DFT results

According to r2SCAN, Pb3S2Se (space group C2/c, #15) (-1.6% biaxial strain parallel to (001)) has an atomic volume of 27 A^3/atom.
At the HSE06 level, Sr8RuPt3 (space group Pm-3m) (remark: without LO-TO splitting) shows a highest optical phonon frequency at Γ of 148 cm-1.
At the PBEsol level, TaRh2Ga (space group P4/mmm, #123) shows a ρ × λ (directional average) of 9.188 10⁻¹⁶ Ω m², an ab-plane ρ × λ of 8.675 10⁻¹⁶ Ω m², a ρ × λ parallel to the c axis of 10.42 10⁻¹⁶ Ω m², a polycrystalline Poisson's ratio ν (Hill average) of 0.305, a longitudinal wave speed cL in a polycrystal of 5.392 km/s and a polycrystalline shear wave velocity of 2.856 km/s.
At the PBEsol0 level, Ca2V2O7 (space group C2/m) shows a calculated direct band gap of 5.681 eV. As measured, Ca2V2O7 (P-1) has a band gap of 2.67 eV (powder, UV-visible absorption edge).
At the HSE06 level, Sc3GeC (space group Pm-3m, #221) shows a calculated bandgap energy of 0.0 eV.
According to HSE12, K2Li2HfSe4 (space group C2/m) (remark: without LO-TO splitting) has a highest optical phonon frequency at Γ of 429 cm-1.
According to PET-OMat-S (machine-learned potential), Mn2Bi (space group P4/nmm, #129) (remark: not the ground state; without LO-TO splitting) has a highest optical phonon frequency at Γ of 201 cm-1.
At the PET-OMat-S (machine-learned potential) level, RbVOCl4 (space group C2, #5) (remark: doubtful: it relaxed to a cell whose proportions differ from the given one's by over 8%) shows a shear modulus (VRH average) of 2.81 GPa, an E_Hill of 7.01 GPa, a highest Γ-point phonon frequency of the simulation cell of 1000 cm-1, a polycrystalline Poisson's ratio ν (Hill average) of 0.246, a longitudinal wave speed cL in a polycrystal of 1.888 km/s and a polycrystalline shear wave velocity of 1.095 km/s.
At the PBEsol level, HfMnAu4 (space group C2/m, #12) ([010], [100] shear strain component = +4.5%) shows a net spin moment of 0.7 μ_B/atom.
At the PBEsol level, NaPS3 (space group Immm, #71) shows a frequency of the lowest Γ-point optical mode (negative values denote imaginary frequencies) of -75.01 cm-1, a direction-averaged optical dielectric constant of 4.827 and a n∞ (orientational average) of 2.197.
At the PBEsol level, BaCaLi2P2 (space group P-3m1) shows a harmonic average of the effective mass of holes over crystal directions of 0.221 m_0, a shear modulus (VRH average) of 35.20 GPa, an E_Hill of 84.86 GPa, an elastic stiffness coefficient c11 of 102.5 GPa and an elastic stiffness coefficient c12 of 20.83 GPa.
At the PBEsol+DMFT level, Ti2TaSn (space group P4/mmm, #123) shows a calculated bandgap energy of 0.0 eV.